First-principles data

When SrNi2Si2 (Cmcm) is calculated with r2SCAN, the minimum Ni–Si interatomic distance is 2.24 Å and the minimum Sr–Ni interatomic distance is 3.15 Å. When HfRh6Ga (P4/mmm) is calculated with r2SCAN, the D(EF) with spin-orbit interaction is 0.77 per eV per atom. We ran r2SCAN on Pd6GaAl (P4/mmm) and found that its worst-axis resistivity scaling figure of merit ρ0 × λ is 10.8 ×10⁻¹⁶ Ω m². When Pb2TbUS6 (R3) is calculated with r2SCAN+rVV10, the volume per atom is 26.6 Å^3/atom. We ran r2SCAN on SrAu4Sn6 (I-42m) and found that its absorptive part of the interband relative permittivity at 3 eV is 13 and its absorptive part of the interband relative permittivity at 5 eV is 4.3. When MgMnRh4Ga2 (P4/mmm) is calculated with r2SCAN, the magnetization M is 0.00 μ_B/atom. When Li3Ni2F7 (Cmc21) is calculated with r2SCAN+U, the me* along c is 23 m_0, the a-axis electron effective mass is 25 m_0 and the electron m* (∥ b) is 36 m_0. We ran r2SCAN on HfZrSbAs (P-3m1) and found that its D(EF) with spin-orbit interaction is 0.25 per eV per atom. When ZrPd6Zn (P4/mmm) is calculated with r2SCAN, the bulk modulus is 175 GPa. We ran r2SCAN+U on CsMo(SO4)2 (P-3) and found that its calculated VBM–CBM gap is 4.32 eV. When C6H4BrClO (P21/c) is calculated with r2SCAN+rVV10, the calculated min. direct gap is 3.66 eV. We ran r2SCAN+rVV10 on BaAg2BiS4 (I-42m) and found that its absorptive part of the interband relative permittivity at 0.5 eV is 8.0, its absorptive part of the interband relative permittivity at 0.75 eV is 7.9, its absorptive part of the interband relative permittivity at 1 eV is 4.1, its absorptive part of the interband relative permittivity at 1.25 eV is 0.98, its absorptive part of the interband relative permittivity at 1.5 eV is 0.47 and its absorptive part of the interband relative permittivity at 2 eV is 2.2. When C10H20N4O4S (P-1) is calculated with r2SCAN+rVV10, the distance to the convex hull is 96 meV atom⁻¹, the atomisation energy per atom is 4.44 eV atom⁻¹ and the density ρ is 1.48 g/cm³. We ran HSE06 on Ac2IrO6 (P21/c) and found that its calculated VBM–CBM gap is 1.99 eV. We ran r2SCAN on Y4PdAg2Al (R-3m) and found that its volume per atom is 23.2 Å^3/atom. We ran r2SCAN on Pr2ZnPdO6 (P21/c) and found that its minimum Pd–O interatomic distance is 2.01 Å, its minimum Zn–O interatomic distance is 2.05 Å and its minimum Pr–O interatomic distance is 2.39 Å. When Pd3Au4Bi (Immm) is calculated with r2SCAN, the ⟨ε2^inter⟩ (800–2500 nm) is 40. When Fe3NiP8 (P2/m) is calculated with r2SCAN, the formation energy per atom is -0.42 eV atom⁻¹. We ran r2SCAN + SOC on Cr4VTe8 (P-3m1) and found that its orbital contribution to the V magnetic moment with spins oriented along the c axis is -0.026 μB and its orbital moment of V for a-axis magnetisation is -0.022 μB. We ran r2SCAN+rVV10 on Ba2Ag3SnBi4 (P-4m2) and found that its g(EF) is 0.22 per eV per atom. When Tm3Ru (Pnma) is calculated with r2SCAN, the absorptive part of the interband relative permittivity at 3 eV is 16 and the absorptive part of the interband relative permittivity at 5 eV is 5.6. We ran r2SCAN+rVV10 on NaOsCl5 (C2/c) and found that its SOC-corrected cohesive energy is 3.29 eV atom⁻¹. When LaPt7Sb2P2 (I4/mmm) is calculated with r2SCAN, the energy width ΔE of the hyperbolic window is 0.00 eV and the ⟨ε2^inter⟩ (800–2500 nm) is 42. We ran HSE06 on Sr2PbO4 (Pbam) and found that its calculated min. direct gap is 2.84 eV, its calculated band gap with SOC is 2.64 eV and its calculated smallest same-k valence-to-conduction gap with SOC is 2.84 eV. Experiment gives it a band gap of 1.75 eV (orthorhombic Pbam, powder, 300 K, UV-Vis diffuse reflectance). When TlGdMnSe3 (Cmcm) is calculated with r2SCAN+rVV10 shifted to the HSE06 gap, the refractive index at 589 nm for light polarized along a is 2.97, the refractive index nb at 589 nm is 2.79 and the nc(589 nm) is 2.95. We ran r2SCAN+rVV10 on BaSmAgS3 (Cmcm) and found that its volume per atom is 24.6 Å^3/atom. When K3YAc2S6 (C2/m) is calculated with r2SCAN+rVV10, the me* is 0.61 m_0. When ZrIr (Pnma) is calculated with r2SCAN, the C11 is 199 GPa, the C12 is 153 GPa, the C13 is 161 GPa, the C22 is 298 GPa, the C23 is 175 GPa and the C33 is 249 GPa. When LaSc3Ag4 (P4/mmm) is calculated with r2SCAN, the volume-normalised absorption cross-section of a small spherical particle in water over 400–700 nm is 26 μm²/μm³ and the volume-normalised absorption cross-section of a small spherical particle in water over 700–1350 nm is 7.8 μm²/μm³. When elpasolite Rb2KCuF6 is calculated with HSE06, the calculated min. direct gap is 4.39 eV. We ran r2SCAN on neptunium-237 Mössbauer spectra of Rb2HgNpCl6 (R3) and found that its isomer shift (IS) at the Np site relative to NpAl2 is -5 mm/s. We ran r2SCAN+rVV10 on K4Dy3PuS8 (R-3m) and found that its minimum Dy–S interatomic distance is 2.75 Å, its minimum Pu–S interatomic distance is 2.80 Å and its minimum K–S interatomic distance is 3.14 Å.